Calculated properties

Pt3PdSi4 in Pm / LDA / volume 15 Å³/atom
calcite-type VBO3, +0.5% (0001) biaxial strain / MACE-MPA-0 (machine-learned potential) / volume 9 Å³/atom; vs lab value: unstrained VBO3 (R-3c): volume = 8.64 Å³/atom (diffraction)
Cu3Au-type Ir3Ta / SevenNet-0 (machine-learned potential) / volume 15 Å³/atom; vs lab value: volume = 14.70 Å³/atom (diffraction)
rhombohedral ZrHf2CN in R3m, -1% (0001) biaxial strain / PET-MAD-S 1.6 (machine-learned potential) / volume 14 Å³/atom
rhombohedral AlNaNBr in R3m / rev-vdW-DF2 / volume 23 Å³/atom
WMoO6 in Cmmm, at 5 GPa / PET-OMat-S (machine-learned potential) / volume 15 Å³/atom
monoclinic Sn2Ge5Si in Pm, ε_[100] = +4.5%, uniaxial / GGA-PBEsol / volume 26 Å³/atom
trigonal SnSeTe in P3m1, ε_[1-100] = -1.5%, uniaxial / LDA / volume 26 Å³/atom
Al3GaO6 in R3 / PET-OMat-S (machine-learned potential) / volume 9 Å³/atom
C15 Cr2Nb in Fd-3m, +1.2% (001) biaxial strain / GGA-PBEsol / volume 14 Å³/atom; vs lab value: unstrained Cr2Nb (Fd-3m): volume = 14.13 Å³/atom (diffraction)
AlBNAs in P-6m2, -0.5% biaxial strain in the (0001) plane / PBE+D3 / volume 16 Å³/atom
orthorhombic MnY2BaO5 in Immm / SevenNet-0 (machine-learned potential) / volume 15 Å³/atom
trigonal Al3In3N2Sb4 in P3m1 / GGA-PBEsol / volume 25 Å³/atom
monoclinic Ni3PtGeSi3 in Pm / MACE-MPA-0 (machine-learned potential) / volume 13 Å³/atom
Ga4PAs2Sb in P1 / GGA-PBEsol / volume 23 Å³/atom
rhombohedral NbTaAg2O6 in R3 / GGA-PBEsol / volume 12 Å³/atom